Crystal & Symmetry & Case & Method & Remark & Result & measured \\
\hline
bulk Janus 3R-MoSSe & - & 2D sheet, 3L & PET-OMat-S+D3(BJ) (machine-learned potential) & - & cleaving energy 0.6 J/m² & - \\
HfTi$_{2}$N$_{3}$ & I4/mmm, #139 & Zr atom occupying a Hf lattice site, substituted fraction x = 1/5 & PBEsol & - & unit cell dimension a 3.064 Å; lattice constant c 12.98 Å; average distance from the dopant site to its 6 nearest neighbors 2.194 Å; atomic volume change ΔΩ/Ω$_{0}$ 0.332 % & - \\
MgMn$_{3}$Te$_{4}$ & P-4m2, #115 & - & PBE & - & max. atomic spin moment m$_{s}$ 4.275 μ_B & - \\
In$_{4}$GaP$_{2}$As$_{3}$ & Imm2, #44 & - & PBE & - & ΔE$_{f}$ -0.2 eV/atom & - \\
CdPtF$_{6}$ & R-3, #148 & neutral interstitial F, periodic cell with 32 atoms & r2SCAN & - & total spin moment m$_{s}$ of the cell 1 μ_B; max. atomic spin moment m$_{s}$ 0.156 μ_B & - \\
TaRe & Cmmm, #65 & - & PBE & - & N(E) within ~0.4 eV of E$_{F}$ 0.512 states/eV per atom & - \\
In$_{2}$Al$_{2}$S$_{3}$Se & Pm, #6 & - & HSE06@PBE & - & computed band gap 2.1 eV & - \\
Hf$_{3}$WO$_{8}$ & P-4m2, #115 & - & PBE & - & N(E) within ~0.4 eV of E$_{F}$ 0.320 states/eV per atom & - \\
TiSiC2 & P3m1 & (11-20) surface, 4.9 Å film & PBE & doubtful: it includes the strain energy of another functional's geometry & specific surface energy 2.1 J/m² & - \\
AuGa & Pnma, #62 & (010) face, 3.7 Å slab & RPBE & - & work function φ 4.4 eV & - \\
Pt$_{4}$GeSi$_{3}$ & Pm, #6 & Zn atom occupying a Si lattice site (site 1 of 3), Zn doping level: 16.7% & PBE & - & N(E) within ~0.4 eV of E$_{F}$ 0.243 states/eV per atom & - \\
SnSi$_{2}$N$_{4}$ & P2$_{1}$/m, #11 & - & r2SCAN & - & min. internuclear distance 1.714 Å & - \\
Ta$_{2}$Si & I4/mcm, #140 & Ga atom occupying a Si lattice site, substituted fraction x = 1/8 & PET-MAD-S 1.6 (machine-learned potential) & - & substitutional energy 1.0 eV & - \\
CsRbH$_{2}$ & R-3m, #166 & neutral vacancy on the Cs sublattice, relative to the pure elements, supercell of 28 atoms & PBE & - & E$_{f}$ 2.5 eV & - \\
WSSe & Cm & sheet, 3 layers & r2SCAN+D3(BJ) & - & hole eff. mass (directional harmonic avg.) 0.858 m_e & - \\
CuPt-ordered Ga$_{2}$PAs & R3m, #160 & (11-20) face, 7.8 Å slab & HSE06@PBE & - & valence band maximum below the vacuum level 5.5 eV & - \\
fcc Rh & - & (110) face, 4.0 Å slab & PBEsol & - & average nearest-neighbor distance 2.514 Å; separation of the film's two opposite outermost atomic planes 2.461 Å; min. internuclear distance 2.460 Å & - \\
CsRbGe2Cl6 & Pm & - & PBEsol & doubtful & lattice constant c 7.951 Å & - \\
SiGeCO$_{6}$ & P2, #3 & - & MACE-MPA-0+D3(BJ) (machine-learned potential) & - & ΔE$_{f}$ -1.8 eV/atom & - \\
TeSe & C2 & (100) surface, 11.1 Å film & PBEsol & - & specific surface energy 0.5 J/m² & - \\
Cd6Te3S2Se & Cm & - & PBEsol & - & mean S–neighbor distance (4 nearest neighbors) 2.557 Å; mean Te–neighbor distance (4 nearest neighbors) 2.791 Å & - \\
ZnCd$_{3}$Cl$_{6}$Br$_{2}$ & P3m1, #156 & - & PET-MAD-S 1.6+D3(BJ) (machine-learned potential) & - & volume per atom 25 A^3/atom & - \\
Te-I & - & - & PBE & - & computed band gap 0.2 eV & band gap = 0.33 eV \\
VS$_{2}$O$_{8}$ & R3, #146 & F atom occupying an O lattice site (site 8 of 8), substituted fraction x = 1/24 & r2SCAN & - & total spin moment m$_{s}$ of the cell 4 μ_B; max. atomic spin moment m$_{s}$ 1.445 μ_B & - \\